{"formula": "trigonal Mn3Al2Sn", "sg": "P-3m1", "xc": "PBEsol", "transverse speed of sound in a polycrystal [km/s]": 2.295, "elastic Debye temperature [K]": 326.5}
{"formula": "tetragonal SrAgSn3", "sg": "I4mm", "xc": "PET-OMat-S (machine-learned potential)", "volume [Å³/atom]": 28.9}
{"formula": "orthorhombic CoBiS", "sg": "Pmn21", "xc": "mBEEF", "volume [Å³/atom]": 18.0}
{"formula": "tetragonal SrNiSnGe2", "sg": "I4mm", "xc": "r²SCAN", "density of states within about 0.2 eV of the Fermi level [states/eV per atom]": 0.370, "Drude plasma energy (mean over directions) [eV]": 5.115, "Drude plasma energy (in the basal plane) [eV]": 5.511, "Drude plasma energy (along c) [eV]": 4.215, "resistivity times mean free path, ρλ (mean over directions) [10⁻¹⁶ Ω m²]": 14.74, "resistivity times mean free path, ρλ (in the basal plane) [10⁻¹⁶ Ω m²]": 12.91}
{"formula": "orthorhombic Y2Co2SiGe", "sg": "Imma", "xc": "PBEsol", "calculated band gap [eV]": 0.00}
{"formula": "rhombohedral Cu3VS3Se", "sg": "R3m", "xc": "PBEsol", "lowest optical phonon at the zone centre (negative if imaginary) [cm⁻¹]": 88.20, "mean electronic relative permittivity": 7.915, "long-wavelength refractive index (mean over directions)": 2.813}
{"formula": "cubic Ba2AlBiO6", "sg": "Fm-3m", "xc": "PBEsol", "shear modulus (Hill average) [GPa]": 91.07, "Young's modulus (Hill average) [GPa]": 224.9, "elastic constant C11 [GPa]": 239.5, "elastic constant C12 [GPa]": 92.40, "elastic constant C44 [GPa]": 105.0, "Poisson's ratio (Hill average)": 0.235}
{"formula": "tetragonal Ti3Cu4", "sg": "I4/mmm", "case": "uniaxially strained by +1% along [001]", "expt.": "unstrained Ti3Cu4 (I4/mmm): ordered moment 0.17 μB (single crystal, for Ti, 5 K, single-crystal neutron diffraction)", "xc": "r²SCAN", "density of states within about 0.2 eV of the Fermi level [states/eV per atom]": 0.404, "spin polarisation near the Fermi level [%]": -4.62, "largest spin moment on one atom [μB]": 0.402, "energy relative to the unstrained cell [meV/atom]": 0.633, "uniaxial stress, positive in tension [GPa]": 1.356}
{"formula": "inverse spinel Cd2SnO4", "sg": "Imma", "xc": "PBEsol", "energy relative to the Pbam structure [meV/atom]": 18.37}
{"formula": "Ti2PdAl3", "sg": "R-3m", "case": "on the lattice of Zr2PdAl3", "xc": "r2SCAN+D3(BJ)", "density of states within about 0.2 eV of the Fermi level [states/eV per atom]": 0.498, "spin polarisation near the Fermi level [%]": -12.97, "largest spin moment on one atom [μB]": 1.085}
{"formula": "hexagonal ordered Ti0.75Zr0.25C", "sg": "P-6m2", "xc": "r²SCAN", "volume [Å³/atom]": 10.8}
{"formula": "tetragonal Ni5SiAs", "sg": "P4/mmm", "case": "uniaxially strained by -1% along [001]", "xc": "PBEsol", "density of states within about 0.2 eV of the Fermi level [states/eV per atom]": 0.578, "energy relative to the unstrained cell [meV/atom]": 0.337, "uniaxial stress, positive in tension [GPa]": -0.795}
{"formula": "hexagonal Hg3S2Se", "sg": "P63mc", "xc": "PET-MAD-S 1.6 (machine-learned potential)", "volume [Å³/atom]": 27.3}
{"formula": "triclinic AgTeO", "sg": "P1", "case": "biaxially strained by -1% in the (001) plane", "xc": "PBEsol", "lattice constant a [Å]": 4.155, "lattice constant b [Å]": 4.556, "lattice constant c [Å]": 6.505, "density [g/cm³]": 7.241, "mean distance to the nearest neighbour [Å]": 2.184, "shortest distance from O to its first shell of neighbours [Å]": 1.897}
{"formula": "tetragonal Mg2LaZn2", "sg": "I4/mmm", "case": "biaxially strained by -1% in the (110) plane", "xc": "TM", "remark": "doubtful: the cell isn't fully relaxed", "density of states within about 0.2 eV of the Fermi level [states/eV per atom]": 0.835, "energy relative to the unstrained cell [meV/atom]": 2.353, "mean in-plane stress, positive in tension [GPa]": -1.052}
{"formula": "rhombohedral RbLi2Bi", "sg": "R3m", "xc": "PET-OMat-S (machine-learned potential)", "energy of formation [eV/atom]": -0.45}
{"formula": "WMnMoAl", "sg": "F-43m", "case": "on the lattice of WMnFeAl", "xc": "SCAN", "net moment [μB/atom]": 0.49}
{"formula": "cubic W", "sg": "Pm-3n", "case": "biaxially strained by +1.5% in the (001) plane", "xc": "mBEEF", "density of states within about 0.2 eV of the Fermi level [states/eV per atom]": 0.304, "energy relative to the unstrained cell [meV/atom]": 15.15, "mean in-plane stress, positive in tension [GPa]": 10.25}
{"formula": "orthorhombic In3AlNSb3", "sg": "Amm2", "xc": "r²SCAN", "remark": "without LO-TO splitting", "top optical phonon [cm-1]": 447}
{"formula": "2H-WS2", "sg": "P63/mmc", "case": "-0.75% biaxial strain in the (0001) plane", "xc": "r2SCAN+D3(BJ)", "strain normal to the (0001) plane [%]": 0.276}
{"formula": "tetragonal Ti2PdSi2", "sg": "P4/mbm", "xc": "LDA", "remark": "doubtful: it includes the strain energy of another functional's geometry", "energy of formation [eV/atom]": -0.87}
{"formula": "ScNb2Mn3", "sg": "P4/mmm", "case": "at 2 GPa", "xc": "r²SCAN", "remark": "doubtful: the cells may be in different spin or electronic states, so their differences needn't come from the stated change", "change in volume [%]": -1.422}
{"formula": "tetragonal LaRu2As2", "sg": "I4/mmm", "xc": "HSE06", "density of states within about 0.2 eV of the Fermi level [states/eV per atom]": 0.282}
{"formula": "tetragonal CoPt", "sg": "P4/nmm", "expt.": "CoPt (tetragonal, P4/mmm): saturation moment per atom 1.18 μB", "xc": "PBEsol", "net moment [μB/atom]": 1.03}
{"formula": "tetragonal ScNaTe2", "sg": "P-421m", "case": "at the lattice parameters of ScAgTe2", "xc": "evGW@r2SCAN", "calculated smallest direct gap [eV]": 2.008}
{"formula": "Sr2Ni2Si5Ge", "sg": "Amm2", "xc": "MACE-MPA-0 (machine-learned potential)", "bulk modulus [GPa]": 93}
{"formula": "hexagonal Ni3Sn", "sg": "P63/mmc", "case": "biaxially strained by +1.6% in the (10-10) plane", "xc": "WC", "density of states within about 0.2 eV of the Fermi level [states/eV per atom]": 0.634}
{"formula": "β-cristobalite SiO2", "sg": "I-42d", "case": "+4.5% shear strain between [110] and [001]", "xc": "r²SCAN", "lowest optical phonon at the zone centre (negative if imaginary) [cm⁻¹]": 124.1}
{"formula": "monoclinic Rb3BAs2", "sg": "C2/c", "xc": "LDA", "calculated smallest direct gap [eV]": 1.638}
{"formula": "A15 V3Ge", "sg": "Pm-3n", "case": "shear strain of +3.6% between the [001] and [110] directions", "xc": "HSEsol", "density of states within about 0.2 eV of the Fermi level [states/eV per atom]": 0.868, "energy relative to the unstrained cell [meV/atom]": 0.658, "shear stress [GPa]": 1.812}
{"formula": "monoclinic B2AsP", "sg": "Cm", "xc": "MS-B86bl", "energy of mixing from BP and BAs in the P63mc structure [meV/atom]": 16.12}
{"formula": "tetragonal LaCuAgGe2", "sg": "I-4m2", "xc": "PBEsol", "bulk modulus [GPa]": 100}